Calculated properties

r²SCAN gives a nanosheet of NbSSe (+1.5% in-plane uniaxial strain perpendicular to the shortest lattice vector, other dimensions fixed) (remark: doubtful) an E_vac − EF of 5.83 eV. CHGNet 0.3.0 (machine-learned potential) predicts that alpha-Al has an average volume per atom of 16.5 Å^3/atom. In the lab, it shows a volume of 16.60 Å³/atom (diffraction). LDA predicts that ordered MoSe1.5Te0.5 (P3m1) (uniaxial strain ε = -1.5% along [0001]) has an average volume per atom of 20.4 Å^3/atom. GFN1-xTB (tight binding) predicts that CGe3Si2 (P3m1) (biaxially strained by +1% in the (11-20) plane) has a D(E) averaged from about 0.2 eV below to about 0.2 eV above EF of 0.134 states/eV per atom, a ΔE vs. the undeformed cell of 0.899 meV atom⁻¹ and a ⟨σ∥⟩ (tension positive) of 0.717 GPa. LDA gives Au2Ti (I4/mmm) (biaxially strained by -0.8% in the (001) plane) a D(E) averaged from about 0.2 eV below to about 0.2 eV above EF of 0.721 states/eV per atom, a ⟨vF⟩ of 1.679 10⁵ m/s and a largest atomic spin magnetic moment of 0.000 Bohr magnetons. SevenNet-l3i5 (machine-learned potential) predicts that ClRb (Pm-3m) (+3.6% strain along the [110] axis, no transverse cell relaxation) (remark: without LO-TO splitting) has an ω_max(Γ) of 86 1/cm. As measured, ClRb (Fm-3m) has a highest zone-centre phonon of 118 cm⁻¹ (film, far-infrared transmission). GGA-PBE gives In2O3 (Pbcn) (biaxially strained by -1.5% in the (100) plane) a ΔE vs. the undeformed cell of 4.459 meV atom⁻¹ and a ⟨σ∥⟩ (tension positive) of -3.524 GPa. MACE-MPA-0 (machine-learned potential) predicts that AgCa2IO6 (Fm-3m) has a lowest q = 0 optical phonon frequency ν_opt (minus sign if imaginary) of -230.4 1/cm. rSCAN gives a nanosheet of CrGeTe3 (ε_biax = +3.2% in plane) a largest atomic spin magnetic moment of 3.285 Bohr magnetons. GGA-PBE gives Hf2O8TaZr (Pmm2) (biaxially strained by +1% in the (001) plane) a ΔE vs. the undeformed cell of 3.655 meV atom⁻¹ and a ⟨σ∥⟩ (tension positive) of 5.486 GPa. GGA-PBEsol predicts that In2LiRu (Fm-3m) (biaxially strained by +1.5% in the (110) plane) has an average volume per atom of 16.9 Å^3/atom. In the lab, unstrained In2LiRu (Fm-3m) shows a volume of 16.69 Å³/atom (diffraction). GGA-PBE predicts that MnO4V (P21/c) (biaxially strained by +2.4% in the (010) plane) has a magnetic moment of 0.67 μB per atom. GGA-PBE predicts that NaLi2F3 (I4/mmm) (remark: doubtful) has an orientationally averaged effective hole mass (harmonic average) of 2.362 m_e. SevenNet-0 (machine-learned potential) predicts that AlAs3In5N3 (Cm) (remark: without LO-TO splitting) has an ω_max(Γ) of 554 1/cm. PBE+D3 predicts that ordered InAs0.75P0.25 (P-43m) has an incompressibility of 56 GPa. r²SCAN+rVV10 gives GeS4Sb2 (R3m) (remark: doubtful: it includes the strain energy of another functional's geometry) a formation energy per atom of -0.26 eV/atom. GGA-PBEsol predicts that In2AsP (P3m1) (+2% biaxial strain in the (0001) plane, other dimensions held) has a ΔE vs. the undeformed cell of 9.167 meV atom⁻¹ and a ⟨σ∥⟩ (tension positive) of 2.646 GPa. PBE+D3 gives InGa3P4 (Pm) an orientationally averaged effective hole mass (harmonic average) of 0.222 m_e. r²SCAN predicts that C2TaTi (P2/m) (uniaxial strain ε = -0.75% along [001]) has a D(E) averaged from about 0.4 eV below to about 0.4 eV above EF of 0.271 states/eV per atom, a ΔE vs. the undeformed cell of 0.950 meV atom⁻¹ and a uniaxial stress (+ tensile, − compressive) of -3.798 GPa. GGA-PBE gives MgZn3B (P6/mmm) (at 6 GPa) an a of 5.244 Å, a cell length c of 5.740 Å, a calculated density of 5.619 g/cm^3 and a mean nearest-neighbor separation of 2.327 Å. r²SCAN predicts that F6NiTi (Fm-3m) (same cell size and shape as NiZrF6) has a magnetic moment of 0.25 μB per atom. HSE06@PBE gives As2Ge2Te5 (P-3m1) a calculated energy gap of 0.52 eV. GGA-PBE predicts that a nanosheet of ordered MoS1.5Te0.5 (ε_biax = +1.5% in plane) has an average electron effective mass of 0.44 m_e. LDA gives MoSSe (P-6m2) (uniaxial strain ε = +1% along [0001]) a ΔE vs. the undeformed cell of 0.211 meV atom⁻¹ and a uniaxial stress (+ tensile, − compressive) of 0.473 GPa. GGA-PBE predicts that Ga2AlP3 (P3m1) has a ΘD (elastic) of 455.4 K. LDA predicts that beta-GaInO3 (at 5 GPa) has an average electron effective mass of 0.20 m_e. CHGNet 0.3.0 (machine-learned potential) gives Ba4FeNiO8 (Pc) an incompressibility of 45 GPa. GGA-PBE predicts that Sr2SbTaO6 (P4/mmm) (at 8 GPa) (remark: doubtful: the k-mesh, or the interpolation on it, may be too coarse) has a D(E) averaged from about 0.2 eV below to about 0.2 eV above EF of 0.188 states/eV per atom. GGA-PBE predicts that La2O6ScTi (P4/mmm) (remark: doubtful) has a D(E) averaged from about 0.2 eV below to about 0.2 eV above EF of 0.423 states/eV per atom and a spin polarisation near the Fermi level of 21.11 %. GGA-PBE predicts that a nanosheet of SeTeV (ε_biax = +1% in plane) has a calculated energy gap of 0.26 eV. GGA-PBE predicts that AlGaIn2O4 (P-3m1) (remark: without LO-TO splitting) has an ω_max(Γ) of 626 1/cm. LDA gives SeSnTe3W (P3m1) (at 3 GPa) a D(E) averaged from about 0.2 eV below to about 0.2 eV above EF of 0.398 states/eV per atom.